First-principles data

- SC16 aluminum arsenide: LDA+SOC calculated smallest direct gap 0.231 eV; vs expt.: AlAs (F-43m): smallest direct gap 3.02 eV (300 K)
- WS₂ (tungsten disulfide), nanosheet, under an in-plane biaxial strain of +2%: HSE06@PBE calculated smallest direct gap 2.045 eV
- S₂SeZn₃ (C222), -2.4% strain applied along the [010] axis: PBE calculated smallest direct gap 1.099 eV
- Si2GeO6 (C2), +0.8% biaxial strain in the (001) plane: vdW-DF-C09 calculated smallest direct gap 4.495 eV
- potassium tantalum niobium oxide K₂TaNbO₆ (P4/mmm), at p = 5 GPa: HSE06@PBE calculated smallest direct gap 3.844 eV
- barium lead zirconium oxide BaPbZr₂O₆ (Pmm2), ε_biax = +1.5% in the (001) plane: HSE06@PBE calculated smallest direct gap 4.777 eV
- Be₃Cd₃S₅Se (P3m1), +2% strain applied along the [0001] axis: HSE06@PBE calculated smallest direct gap 2.374 eV
- Ta₂O₅ (tantala) (Pmmn), at p = 12 GPa: HSE06@PBE calculated smallest direct gap 4.596 eV; vs expt.: Ta2O5 (Amm2) at ambient pressure: band gap 4.0 eV (powder, diffuse reflectance)
- O₁₂S₃Sn₂ (R3̄), biaxially strained by -3% in the (0001) plane, cell otherwise fixed: HSE06@PBE calculated smallest direct gap 4.466 eV
- cesium zirconium tin iodide Cs₄ZrSnI₁₂ (R3̄m), ε_biax = +2.25% in the (112̄0) plane: rev-vdW-DF2 calculated smallest direct gap 0.553 eV
- TlGaS₂ (thallium gallium disulfide), nanosheet, under an in-plane biaxial strain of -1%: revPBE calculated smallest direct gap 1.324 eV
- CdV₂O₆ (cadmium metavanadate) (Fm3̄m): HSEsol calculated smallest direct gap 0.885 eV
- lanthanum lutetium aluminum oxide LaLuAl₂O₆ (R32): HSE06@PBE calculated smallest direct gap 7.054 eV
- indium scandium nitride In₅ScN₆ (P31m): PBE0 calculated smallest direct gap 2.310 eV
- barium strontium hafnium oxide BaSrHf₂O₆ (Fm3̄m), at the lattice parameters of BaSrTi₂O₆: PW91 calculated smallest direct gap 3.846 eV
- ordered WS₁.₅Se₀.₅, nanosheet, ΔL/L_0 = +1% along the in-plane direction orthogonal to a shortest lattice vector, other dimensions clamped: HSE06 calculated smallest direct gap 2.373 eV